DFT results

When Mg2NbO2F3 [Pmn2_1] is calculated with HSE06 hybrid DFT, the theoretical smallest valence-to-conduction band separation at the same k-point is 2.38 eV. When Cs2CaSnCl6 [P4] is calculated with HSE06 hybrid DFT, the theoretical smallest valence-to-conduction band separation at the same k-point is 3.40 eV and the theoretical E_gap with SO coupling is 3.28 eV. When kieserite-type CoSeO4·H2O is calculated with r2SCAN+U, the theoretical smallest valence-to-conduction band separation at the same k-point is 3.48 eV. When BiTaO4 [C2/c] is calculated with r2SCANh, the theoretical smallest valence-to-conduction band separation at the same k-point is 4.33 eV, the theoretical E_gap with SO coupling is 3.65 eV, the calculated density is 9.59 g/cm^3 and the ΔE vs. competing phases is 47 meV atom⁻¹. In experiments on BiTaO4 (P-1), the band gap is 2.77 eV (powder, UV-visible diffuse reflectance). In experiments on BiTaO4 (phase not stated), the band gap is 2.7 eV and the density is 9.149 g/cm³ (from XRD lattice parameters). We ran HSE06 hybrid DFT on BeSiB2N4 [I-42m] and found that its theoretical smallest valence-to-conduction band separation at the same k-point is 4.94 eV. We ran HSE06 hybrid DFT on BaPrCuS3 [Cmcm] (remark: 4f levels left out) and found that its theoretical smallest valence-to-conduction band separation at the same k-point is 2.26 eV. Measurements on BaPrCuS3 (Pnma) find a band gap of 2.1 eV (powder). When SiO2 [P2_12_12_1] is calculated with HSE06 hybrid DFT, the theoretical smallest valence-to-conduction band separation at the same k-point is 7.50 eV. Experimentally, SiO2 (P42/mnm) has an optical gap of 8.75 eV (single crystal, 290 K, optical absorption threshold). We ran r2SCANh on SrTeO3 [Pnnm] and found that its theoretical smallest valence-to-conduction band separation at the same k-point is 4.42 eV, its calculated density is 4.46 g/cm^3 and its ΔE vs. competing phases is 26 meV atom⁻¹. Experimentally, SrTeO3 (phase not stated) has a density of 4.82 g/cm³. We ran HSE06 hybrid DFT on 2H-MoS2 [P63/mmc] and found that its theoretical smallest valence-to-conduction band separation at the same k-point is 2.12 eV. We ran r2SCAN meta-GGA on NiSi3P4 [Pmn2_1] and found that its theoretical smallest valence-to-conduction band separation at the same k-point is 0.53 eV. We ran HSE06 hybrid DFT on IrBO3 [R-3c] and found that its theoretical smallest valence-to-conduction band separation at the same k-point is 3.56 eV. We ran HSE06 hybrid DFT on La2CdPdO6 [P21/c] and found that its theoretical smallest valence-to-conduction band separation at the same k-point is 3.03 eV, its theoretical E_gap with SO coupling is 2.99 eV, its calculated density is 7.32 g/cm^3 and its ΔE vs. competing phases is -2 meV atom⁻¹. When In2GeS [I-42d] is calculated with HSE06+D3, the theoretical smallest valence-to-conduction band separation at the same k-point is 0.81 eV, the theoretical E_gap with SO coupling is 0.79 eV, the calculated density is 5.19 g/cm^3 and the ΔE vs. competing phases is 74 meV atom⁻¹. We ran HSE06 hybrid DFT on KBaPrTeS2 [Cmcm] (remark: 4f levels left out) and found that its theoretical smallest valence-to-conduction band separation at the same k-point is 1.25 eV and its theoretical E_gap with SO coupling is 1.15 eV. We ran HSE06 hybrid DFT on GaSCl [Pbca] and found that its theoretical smallest valence-to-conduction band separation at the same k-point is 4.66 eV, its calculated density is 2.67 g/cm^3 and its ΔE vs. competing phases is -28 meV atom⁻¹. When LuScPdB3C3Bi [R3] is calculated with HSE06 hybrid DFT, the theoretical smallest valence-to-conduction band separation at the same k-point is 0.64 eV. We ran HSE06 hybrid DFT on Rb2BrCl5 [R-3m] and found that its theoretical smallest valence-to-conduction band separation at the same k-point is 3.73 eV and its theoretical E_gap with SO coupling is 3.50 eV. When 2H-GaS is calculated with HSE06 hybrid DFT, the theoretical smallest valence-to-conduction band separation at the same k-point is 2.71 eV and the theoretical E_gap with SO coupling is 2.40 eV. When GaS (P63/mmc) is measured, the smallest direct gap is 2.8 eV (298 K, approximate one-photon absorption edge) and the band gap is 2.5 eV. When Nd4NiMn3O12 [P-1] is calculated with r2SCAN+U (remark: 4f levels left out), the theoretical smallest valence-to-conduction band separation at the same k-point is 0.35 eV. When Cs2Hf3Ge3TeO16 [Cm] is calculated with r2SCANh, the theoretical smallest valence-to-conduction band separation at the same k-point is 5.32 eV and the calculated density is 4.24 g/cm^3. We ran HSE06 hybrid DFT on Li3LaAt6 [C2/m] and found that its theoretical smallest valence-to-conduction band separation at the same k-point is 3.59 eV. We ran HSE06 hybrid DFT on Sm7Ir3O18 [P-1] (remark: 4f levels left out) and found that its theoretical smallest valence-to-conduction band separation at the same k-point is 0.25 eV. When Cs3AgAl4O8 [P-1] is calculated with r2SCAN meta-GGA, the theoretical smallest valence-to-conduction band separation at the same k-point is 3.41 eV. We ran r2SCAN meta-GGA on Li2BeNb4O8 [R-3m] and found that its theoretical smallest valence-to-conduction band separation at the same k-point is 1.88 eV. When AgPbBiSe3 [Imm2] is calculated with HSE06 hybrid DFT, the theoretical smallest valence-to-conduction band separation at the same k-point is 0.18 eV. In the lab, AgPbBiSe3 (cubic, Fm-3m) shows a band gap of 0.48 eV. When Bi2Sn2Se5 [P-3m1] is calculated with HSE06 hybrid DFT, the theoretical smallest valence-to-conduction band separation at the same k-point is 0.72 eV. When TaCoSi [F-43m] is calculated with HSE06 hybrid DFT, the theoretical smallest valence-to-conduction band separation at the same k-point is 2.28 eV. We ran HSE06 hybrid DFT on AlGeO2N [Cc] and found that its theoretical smallest valence-to-conduction band separation at the same k-point is 4.80 eV. We ran HSE06 hybrid DFT on BaMnO3 [P63cm] and found that its theoretical smallest valence-to-conduction band separation at the same k-point is 4.03 eV. We ran HSE06 hybrid DFT on AsTe2 [C2] and found that its theoretical smallest valence-to-conduction band separation at the same k-point is 0.53 eV. We ran HSE06 hybrid DFT on K2V3O8 [P2_12_12] and found that its theoretical smallest valence-to-conduction band separation at the same k-point is 3.07 eV, its calculated density is 2.74 g/cm^3 and its ΔE vs. competing phases is 20 meV atom⁻¹. Experiment gives K2V3O8 (P4bm) an optical gap of 0.5 eV (in the basal plane, ab-plane reflectance with Kramers-Kronig analysis). When zavaritskite (BiOF) is calculated with HSE06 hybrid DFT, the theoretical smallest valence-to-conduction band separation at the same k-point is 4.55 eV and the theoretical E_gap with SO coupling is 4.08 eV. As measured, it has a band gap of 3.4 eV and a band gap of 3.64 eV.